MgCu3S4 (P4mm); PBE; mean atomic volume: 19.1 A^3/atom
monoclinic Au₂AsPO₈ (C2, #5); PBE; mean atomic volume: 15.9 A^3/atom
hexagonal WC (P6₃mc, #186); PBE; mean atomic volume: 12.2 A^3/atom [experiment: WC (P-6m2): volume = 10.38 Å³/atom (300 K, diffraction)]
trigonal ZnGeN₂ (P3m1, #156); PBEsol; mean atomic volume: 11.5 A^3/atom [experiment: ZnGeN2 (Pna21): volume = 11.40 Å³/atom (diffraction)]
CdI2-type PdTe₂, +2% [1-100] uniaxial strain; PBE; mean atomic volume: 25.4 A^3/atom [experiment: unstrained PdTe2 (P-3m1): volume = 23.90 Å³/atom (113 K, diffraction)]
cubic PtCdPb (P-43m, #215); RPBE; mean atomic volume: 25.4 A^3/atom
tetragonal HfNbO₄ (I4₁/amd, #141), -0.75% isotropic strain within the (100) plane; PBE; mean atomic volume: 10.5 A^3/atom
In8P7As (Cm); r2SCAN; mean atomic volume: 26.1 A^3/atom